DFT results

| crystal | symmetry | system | observed | method | remark | result |
|---|---|---|---|---|---|---|
| ordered MgS$_{0.5}$Se$_{0.25}$Te$_{0.25}$ | P2/m, No. 10 | - | - | LAK | doubtful: it includes the strain energy of another functional's geometry | energy per atom referenced to the Cmmm atomic arrangement -23.60 meV atom⁻¹ |
| bcc elemental sodium | - | - | density = 970 kg/m³ (at STP) | PBE | - | density 1.022 g/cm³ |
| ordered Mg$_{0.5}$Cd$_{0.25}$Zn$_{0.25}$O | P4/mmm, No. 123 | -1.5% isotropic strain within the (001) plane | - | SevenNet-l3i5 (machine-learned potential) | - | volume per atom 10.9 Å³ per atom |
| Bi4S3Te3 | - | sheet, +1.6% biaxial strain in its plane | - | GLLB-SC | - | electron effective mass m* 0.16 m0 |
| Zn4CBr4 | I4/mmm | - | - | LDA | - | volume per atom 16.8 Å³ per atom |
| ordered HfSn$_{0.5}$Si$_{0.5}$O$_{4}$ | I$\bar{4}$m2, No. 119 | - | - | PBEsol | - | theoretical minimum direct energy gap 3.469 eV |
| In$_{2}$N$_{5}$Sc$_{2}$Y | Amm2, No. 38 | - | - | PET-OMAD-S (machine-learned potential) | - | bulk elastic modulus 177 GPa |
| CGeOPb | P3m1, No. 156 | - | - | MACE-MPA-0+D3(BJ) (machine-learned potential) | - | volume per atom 15.7 Å³ per atom |
| Ge$_{4}$HfN$_{8}$Si | R3m, No. 160 | -1.6% isotropic strain within the (10$\bar{1}$0) plane | - | PBEsol | - | volume per atom 10.0 Å³ per atom |
| ordered Sn$_{0.75}$Ge$_{0.25}$O$_{2}$ | C2/m, No. 12 | -3% [100] uniaxial strain | - | PBE | - | electron effective mass m* 0.18 m0 |
| ordered Rb$_{0.4}$K$_{0.6}$Cl | C2/m, No. 12 | +1.2% isotropic strain within the (010) plane | - | PBEsol | - | longest Rb bond length in the first coordination shell 3.397 angstrom; ε$_{zz}$ (z normal to the (010) plane) -0.954 % |
| AlB$_{3}$P$_{4}$ | P$\bar{6}$m2, No. 187 | - | - | r2SCAN | - | electron effective mass m* 0.31 m0 |
| MoS$_{4}$Ta | P$\bar{6}$m2, No. 187 | -2.4% isotropic strain within the (0001) plane | - | PBE+D3(BJ) | - | mean density of states in a window of roughly ±0.2 eV centred on E$_{F}$ 0.388 states/eV per atom; E$_{strain}$ 19.00 meV atom⁻¹; ⟨σ$_{∥}$⟩ (tension positive) -7.079 GPa |
| ordered W$_{0.5}$Mo$_{0.5}$O$_{3}$ | - | 2D slab | - | PBE | doubtful | ionization potential 8.04 eV |
| scandium orthoniobate | P2$_{1}$, No. 4 | using the YNbO$_{4}$ cell parameters | unstrained ScNbO4 (monoclinic wolframite-type, P2/c): band gap = 4.8 eV (powder, UV-vis diffuse reflectance) | PBEsol | - | theoretical minimum direct energy gap 2.780 eV |
| Al$_{4}$NSb$_{3}$ | P$\bar{4}$3m, No. 215 | - | - | LDA | - | mean density of states in a window of roughly ±0.2 eV centred on E$_{F}$ 0.362 states/eV per atom |